DFT results

[r²SCAN+U] nickel platinum oxide NiPtO3 (R3c), temperature: 300: four-phonon scattering fraction for heat-carrying modes at 300 K from the Boltzmann transport equation with r2SCAN+U = 2.3 %, MFP above which phonons contribute half of κ_L at 300 K from the Boltzmann transport equation with r²SCAN+U = 243.9 nm
[r2SCAN meta-GGA] Ca2Zr7O16 (C2/m): ΔE_f = -3.62 eV/atom
[r²SCAN, Reuss's bound at 300 K] Na-Sr-Mg compound NaSrMg (P3m1): B_R (300 K, r2SCAN) = 14.8 GPa
[HSE06 hybrid DFT] SnGe2Si (I-42d): cell volume per atom = 24.7 Å3/atom
[GGA-PBEsol] calcium germanide Ca5Ge3 (I4/mcm): cell volume per atom = 26.6 Å3/atom [observed: volume = 27.69 Å³/atom (diffraction)]
[the Boltzmann equation for a metal (r²SCAN, scaled by Ziman's formula, with PBEsol's spin-orbit correction)] HfZrN2 (P63/mmc), spin-orbit: if heavy: ρ_ph(77 K) from Ziman's formula (r2SCAN, with any SOC correction) = 3.23 micro-ohm cm
[strained cells' stresses (r²SCAN)] AgZn2GaTe4 (I-42m), temperature: 600, bands: hse06, carriers: holes, doping: 19: P-wave modulus M as provided to AMSET = 77 GPa
[Boltzmann equation in the hybrid HSE06] chalcopyrite CuFeS2: coherence fraction κ_C/κ_L at 300 K (HSE06, BTE) = 1.00 %, mean ratio of phonon linewidth to phonon frequency at 300 K from the Boltzmann equation with HSE06 force constants = 4.00 %